Computed values

Task: estimate the r²SCAN result for Ti5Cu8Ga3 (Pm-3m, no. 221).
Answer: maximum local moment m_max 0.92 μB, μ_0M_s 0.13 T, absolute value of the spin polarization at E_F 4 % and energetic preference for ferromagnetism over the lowest-lying alternative ordering 24.4 meV per magnetic atom

Q: What does r²SCAN give for PaMnAl (Imma, no. 74)?
A: The calculated E_gap is 0.0 eV.

Task: estimate the r2SCAN+U result for TiNb2O4 (R-3m, no. 166).
Answer: heat of formation -2.5 eV/atom

Q: What does PBEsol give for MgZnGaNbO6 (R3, no. 146)?
A: The average volume per atom is 10 Å³ per atom.

Task: estimate the r²SCAN result for Cr2GaN (P63/mmc).
Answer: theoretical density 6.70 g/cm3, decomposition energy (negative if stable) 33 meV/atom, atomization energy per atom 4.11 eV/atom and DOS at E_F 0.48 per eV per atom
As measured, it has a density of 6.82 g/cm³ (hexagonal, calculated from lattice parameters).

Q: What does HSE06 give for Ba2AlAtO6 (Fm-3m, no. 225)?
A: The calculated minimum vertical gap between the valence and conduction bands is 4.22 eV.

Task: estimate the r²SCAN result for TaSn (Pmma, no. 51).
Answer: theoretical density 9.41 g/cm3, decomposition energy (negative if stable) 92 meV/atom, atomization energy per atom 5.57 eV/atom and DOS at E_F 0.69 per eV per atom

Q: What does r²SCAN give for CoRh3Zn4 (Im-3m, no. 229)?
A: The maximum local moment m_max is 1.74 μB, the μ_0M_s is 0.00 T, the absolute value of the spin polarization at E_F is 0.00 % and the energetic preference for ferromagnetism over the lowest-lying alternative ordering is -76 meV per magnetic atom.

Task: estimate the r2SCANh result for HfTaN3 (R-3, no. 148).
Answer: calculated minimum vertical gap between the valence and conduction bands 2.85 eV and theoretical density 11.13 g/cm3

Task: estimate the r²SCAN result for SrTa3O4 (P21/m, no. 11).
Answer: average volume per atom 15 Å³ per atom

Q: What does r²SCAN give for YNiHfN3 (C2, no. 5)?
A: The heat of formation is -1.4 eV/atom.

Task: estimate the DD-r2SCANH with spin-orbit coupling result for LuZrO3F (R-3m, no. 166).
Answer: excess of the smallest direct bandgap over the fundamental bandgap at the DD-r2SCANH level 0.26 eV

Task: estimate the r2SCAN+rVV10 result for Mg2CoSe3 (Pmn21).
Answer: magnetic moment per atom 0.0 μB/atom

Task: estimate the r2SCAN+U result for Ni2BO4 (Pnma, no. 62).
Answer: maximum local moment m_max 1.67 μB, μ_0M_s 0.57 T and energetic preference for ferromagnetism over the lowest-lying alternative ordering 2 meV per magnetic atom

Task: estimate the r²SCAN result for CuGe2O5 (I4/mcm, no. 140).
Answer: magnetic moment per atom 0.0 μB/atom

Task: estimate the r²SCAN result for Mn2Ga6P (P21212, no. 18).
Answer: average volume per atom 17 Å³ per atom

Task: estimate the r2SCAN+rVV10 result for SnIrO4 (Pmma).
Answer: heat of formation -1.4 eV/atom

Q: What does r2SCAN+U give for Ni7Fe22O40 (P2, no. 3)?
A: The magnetic moment per atom is 0.3 μB/atom.

Task: estimate the r²SCAN result for MnCrTa2N2 (P4mm, no. 99).
Answer: theoretical density 11.93 g/cm3, decomposition energy (negative if stable) 119 meV/atom, atomization energy per atom 6.15 eV/atom and DOS at E_F 0.42 per eV per atom

Q: What does r²SCAN give for AuAl5Si4 (Pm, no. 6)?
A: The heat of formation is 0.0 eV/atom.

Task: estimate the r2SCAN+rVV10 result for SrSnO2 (Pbca).
Answer: magnetic moment per atom 0.0 μB/atom

Q: What does r2SCAN+rVV10 give for GeSiSe4 (Pmna, no. 53)?
A: The theoretical density is 4.35 g/cm3, the decomposition energy (negative if stable) is 13 meV/atom and the atomization energy per atom is 3.67 eV/atom.

Task: estimate the r2SCAN+rVV10 result for Ga2TeS (P63mc, no. 186).
Answer: theoretical density 4.78 g/cm3, decomposition energy (negative if stable) 81 meV/atom and atomization energy per atom 3.41 eV/atom

Q: What does r2SCAN+DMFT at 600 K with a fixed double counting, paramagnetic give for Ti7Te8 (P3m1) (double counting: fixed, bands: r2scan, kelvin: 600)?
A: The E_g (DMFT, paramagnetic) is 0.0 eV, the maximum persistent local magnetic moment along one axis in the paramagnetic state (DMFT) is 0.70 μB and the maximum root-mean-square z component of the instantaneous local moment in DMFT is 1.71 μB.

Q: What does r2SCAN+U give for Fe4O5 (C2, no. 5)?
A: The B_0 is 112 GPa.
Experimentally, Fe4O5 (Cmcm) has a bulk modulus of 190 GPa (single-crystal and powder X-ray diffraction in neon).

Q: What does a study of an altermagnet's splitting in HSE06 (with r2SCAN+rVV10's k-mesh correction) give for Ag2TaXeF11 (C2/c, no. 15) (remark: from a coarse k-mesh)?
A: The HSE06 mean altermagnetic band splitting is 0.179 eV.

Q: What does r²SCAN give for LaFe2CAs (Cmcm, no. 63)?
A: The heat of formation is -0.4 eV/atom.

Q: What does r²SCAN give for Fe2Ga2Ge3 (Pnma, no. 62)?
A: The average volume per atom is 16 Å³ per atom.

Task: estimate the r²SCAN result for the (10-13) surface of Ca2LuS3 (P-3m1).
Answer: E_surf 0.7 J m-2

Q: What does HSE06 give for Ce2CoSe4 (Pc, no. 7)?
A: The calculated minimum vertical gap between the valence and conduction bands is 2.03 eV.

Q: What does r²SCAN give for TiMo4Ga2 (Pmm2, no. 25)?
A: The theoretical density is 8.97 g/cm3, the decomposition energy (negative if stable) is 14 meV/atom, the atomization energy per atom is 4.96 eV/atom and the DOS at E_F is 0.46 per eV per atom.

Task: estimate the r²SCAN result for α-Ge3N4.
Answer: shear modulus of elasticity 99 GPa and Young's modulus (Y) 253 GPa
Measurements on Ge3N4 (Fd-3m) find a shear modulus of 188 GPa (laser ultrasonics).